LDA run on high-temperature V3O5, -3% biaxial strain in the (001) plane, other dimensions held finished: net magnetic moment μ = 0.46 μ_B/atom
LDA run on rutile SnO2 finished: average volume per atom = 12.1 Å³/atom; vs experiment: volume 11.91 Å³/atom (diffraction)